Simulation summary

compound, symmetry, system, functional, remark, result, observed
BiSb3Se2Te4, -, "sheet, -0.8% uniaxial strain in its plane, at right angles to a shortest lattice vector", HSE06, -, VBM depth below vacuum 5.17 eV, -
tetragonal MgMnS₂, P4̄m2, -, PBE, -, polycrystalline shear modulus in the Voigt-Reuss-Hill approximation 18.60 GPa; E_VRH 50.18 GPa; highest Γ-point phonon frequency of the simulation cell 338.4 cm⁻¹; maximum site-projected spin moment 3.935 Bohr magnetons; Poisson's ratio (Voigt–Reuss–Hill average) 0.349; longitudinal acoustic velocity (polycrystalline average) 5.439 km/s, -
orthorhombic W₂Ge, Ibam, -, PBE, -, ΔEf 0.32 eV/atom, -
tetragonal Fe₂CoNi, P4/mmm, -0.75% equibiaxial strain in (001), PBE, -, out-of-plane strain normal to (001) 1.441 %, -
LiTiTe2, P-3m1, -, PBEsol, -, calculated density 5.779 g/cm^3; mean nearest-neighbor separation 2.799 Å; cell parameter a 3.859 Å; c-axis length 6.907 Å; average of the 6 shortest interatomic distances from the Te site 2.819 Å, -
orthorhombic ZnGeN₂, -, +3% equibiaxial strain in (001), PBEsol, -, atomic volume 11.8 A^3/atom, unstrained ZnGeN2 (Pna21): volume 11.40 Å³/atom (diffraction)
In6AlP3Sb4, R3m, at 1.5 GPa, PET-OMat-S (machine-learned potential), without LO-TO splitting, highest phonon wavenumber at q = 0 (without LO–TO splitting) 317 cm⁻¹, -
AuCuSn2, P3m1, -1% uniaxial strain along [0001], r2SCAN, -, cell parameter a 4.267 Å; c-axis length 15.71 Å; calculated density 10.01 g/cm^3; mean nearest-neighbor separation 2.652 Å; shortest Sn nearest-neighbour distance 2.737 Å; first-shell Sn bond distance (max.) 2.846 Å, -
rhombohedral Ga₂PSb, R3m, -, PBEsol, -, atomic volume 24.2 A^3/atom, -
beta-Si₃N₄, -, -1.5% strain applied along the [0001] axis, GFN1-xTB (tight binding), -, electron effective mass 1.21 m0, "Si3N4 (amorphous): electron mass 0.5 m_e (film, approximate value)"
monoclinic Hf₂Nb₂CN₃, Pm, +1.5% equibiaxial strain in (001), PET-OMat-S (machine-learned potential), -, elastic strain energy 7.699 meV/atom; average of the two in-plane principal stresses (tension taken as positive) 7.046 GPa, -
In3GaSe4, I422, -, PBEsol, -, cell parameter a 7.788 Å; c-axis length 6.692 Å; calculated density 5.974 g/cm^3; mean nearest-neighbor separation 2.791 Å; shortest Se nearest-neighbour distance 2.619 Å; first-shell Se bond distance (max.) 2.619 Å, -
orthorhombic Sn₂SSe, Pmn2₁, "+1% [001] uniaxial strain, lateral dimensions fixed", vdW-DF-C09, -, "computed direct gap Eg,dir 0.881 eV", -
hexagonal LuFeO₃, P6₃cm, -, PBE, -, net spin moment 0.83 Bohr magnetons per atom, "LuFeO3 (orthoferrite, Pnma): saturation moment per atom 0.0108 μB (in a saturating field, weak ferromagnetic moment of canted antiferromagnet)"
monoclinic AlCu₂InO₄, P2/m, using the ScCu₂InO₄ cell parameters, LAK, doubtful, hole conductivity effective mass (directional harmonic mean) 1.579 m0, -
monoclinic Pd₂MnNiO₄, C2/m, using the Pd₂CoNiO₄ cell parameters, HSE06, -, net spin moment 0.62 Bohr magnetons per atom, -